Within r2SCAN+SOC, Ti2MoCN2 [I4mm] is found to have a density of states within about 0.2 eV of the Fermi level of 0.423 states/eV per atom.
Within PBE, TaAl3 (tantalum trialuminide) [Cmmm] (on the lattice of TaW3) is found to have a density of states within about 0.2 eV of the Fermi level of 0.488 states/eV per atom and a mean Fermi velocity of 6.351 10⁵ m/s.
Within PBEsol, Ge2SiC [P-4m2] (-3% uniaxial strain along [001], other dimensions held) is found to have a density of states within about 0.2 eV of the Fermi level of 0.060 states/eV per atom, an energy relative to the unstrained cell of 9.631 meV/atom and a uniaxial stress, positive in tension of -6.395 GPa.
D022 niobium trialuminide [I4/mmm] was studied in PBE, where its density of states within about 0.2 eV of the Fermi level equals 0.138 states/eV per atom.
Within PBEsol, TaMo2CN2 [P-6m2] is found to have a density of states within about 0.2 eV of the Fermi level of 0.303 states/eV per atom, a shear modulus (Hill average) of 245.9 GPa, a Young's modulus (Hill average) of 604.5 GPa, an elastic constant C11 of 682.7 GPa, an elastic constant C12 of 195.8 GPa and an elastic constant C13 of 187.3 GPa.
TaWMoP3 [P3m1] was studied in r2SCAN, where its density of states within about 0.2 eV of the Fermi level equals 0.425 states/eV per atom, its shear modulus (Hill average) equals 140.2 GPa, its Young's modulus (Hill average) equals 349.4 GPa, its elastic constant C11 equals 344.7 GPa, its elastic constant C12 equals 130.9 GPa and its elastic constant C13 equals 166.3 GPa.
Within r2SCAN, IrAl3 [P63/mmc] (-3% biaxial strain in the (0001) plane) is found to have a density of states within about 0.2 eV of the Fermi level of 0.200 states/eV per atom, an energy relative to the unstrained cell of 41.76 meV/atom and a mean in-plane stress, positive in tension of -15.63 GPa.
body-centered cubic elemental sodium was studied in r2SCAN, where its density of states within about 0.2 eV of the Fermi level equals 0.449 states/eV per atom, its mean Fermi velocity equals 11.00 10⁵ m/s, its shear modulus (Hill average) equals 2.85 GPa, its Young's modulus (Hill average) equals 7.62 GPa, its elastic constant C11 equals 8.71 GPa and its elastic constant C12 equals 7.18 GPa. Experiment gives it a shear modulus of 2.53 GPa, a Young's modulus of 3.9 GPa (polycrystal, 295 K, nanoindentation), a C11 of 7 GPa (bcc, single crystal, 298 K) and a C12 of 6.2 GPa (bcc, 298 K).
Within r2SCAN+SOC, TiTaCu2 [P-6m2] is found to have a density of states within about 0.2 eV of the Fermi level of 0.968 states/eV per atom.
Within PBEsol, Ir3Pt [P-6m2] is found to have a density of states within about 0.2 eV of the Fermi level of 1.351 states/eV per atom, a mean Fermi velocity of 4.225 10⁵ m/s, a Drude plasma energy (mean over directions) of 7.636 eV, a Drude plasma energy (in the basal plane) of 7.636 eV, a Drude plasma energy (along c) of 7.637 eV and a resistivity times mean free path, ρλ (mean over directions) of 4.444 10⁻¹⁶ Ω m².
Within PBEsol, PtRh [R-3m] is found to have a density of states within about 0.2 eV of the Fermi level of 1.659 states/eV per atom and a mean Fermi velocity of 4.370 10⁵ m/s.
Within PBEsol, Li2CuAs [P63/mmc] (on the lattice of Li2CuP) is found to have a density of states within about 0.2 eV of the Fermi level of 0.089 states/eV per atom.
Within WC, NaAlGe [P4/nmm] is found to have a density of states within about 0.2 eV of the Fermi level of 0.145 states/eV per atom.
Zr2Ni [I4/mcm] was studied in PBEsol, where its density of states within about 0.2 eV of the Fermi level equals 1.027 states/eV per atom, its Drude plasma energy (mean over directions) equals 3.447 eV, its Drude plasma energy (in the basal plane) equals 3.569 eV, its Drude plasma energy (along c) equals 3.191 eV, its resistivity times mean free path, ρλ (mean over directions) equals 11.69 10⁻¹⁶ Ω m² and its resistivity times mean free path, ρλ (in the basal plane) equals 11.18 10⁻¹⁶ Ω m².
CrB-type calcium monosilicide (+0.8% biaxial strain in the (001) plane) was studied in PBE+D3, where its density of states within about 0.2 eV of the Fermi level equals 0.431 states/eV per atom, its mean Fermi velocity equals 4.007 10⁵ m/s, its energy relative to the unstrained cell equals 1.148 meV/atom and its mean in-plane stress, positive in tension equals 0.952 GPa.
Within LDA, Ti2CSn MAX phase [P63/mmc] (-1% uniaxial strain along [0001]) is found to have a density of states within about 0.2 eV of the Fermi level of 0.439 states/eV per atom, an energy relative to the unstrained cell of 1.213 meV/atom and a uniaxial stress, positive in tension of -2.590 GPa.
Within PBEsol, RuW2MoC4 [Pmm2] (on the lattice of TaW2MoC4) is found to have a density of states within about 0.2 eV of the Fermi level of 0.395 states/eV per atom.
Ta2VN3 [P-62m] was studied in PBEsol, where its density of states within about 0.2 eV of the Fermi level equals 0.203 states/eV per atom, its shear modulus (Hill average) equals 186.8 GPa, its Young's modulus (Hill average) equals 470.8 GPa, its elastic constant C11 equals 547.1 GPa, its elastic constant C12 equals 233.6 GPa and its elastic constant C13 equals 173.1 GPa.
Within r2SCAN, BaAlSi [P-6m2] is found to have a density of states within about 0.2 eV of the Fermi level of 0.476 states/eV per atom, a mean Fermi velocity of 4.734 10⁵ m/s, a Drude plasma energy (mean over directions) of 3.381 eV, a Drude plasma energy (in the basal plane) of 3.806 eV, a Drude plasma energy (along c) of 2.308 eV and a resistivity times mean free path, ρλ (mean over directions) of 22.55 10⁻¹⁶ Ω m².
LaAlGe (lanthanum aluminum germanide) [I4_1md] was studied in PBE (remark: doubtful), where its density of states within about 0.2 eV of the Fermi level equals 0.194 states/eV per atom.
HfNbC2 [R-3m] was studied in r2SCAN, where its density of states within about 0.2 eV of the Fermi level equals 0.303 states/eV per atom, its mean Fermi velocity equals 6.721 10⁵ m/s, its Drude plasma energy (mean over directions) equals 5.834 eV, its Drude plasma energy (in the basal plane) equals 5.748 eV, its Drude plasma energy (along c) equals 6.004 eV and its resistivity times mean free path, ρλ (mean over directions) equals 10.62 10⁻¹⁶ Ω m².
ordered Hf0.5Ti0.5C [P4/mmm] was studied in RPBE, where its density of states within about 0.2 eV of the Fermi level equals 0.146 states/eV per atom.
hexagonal tantalum diboride was studied in PBE, where its density of states within about 0.2 eV of the Fermi level equals 0.354 states/eV per atom and its mean Fermi velocity equals 8.470 10⁵ m/s.
ordered Zr0.5Ti0.5WN2 [I-4m2] (on the lattice of ZrTiNb2N4) was studied in revPBE, where its density of states within about 0.2 eV of the Fermi level equals 0.567 states/eV per atom.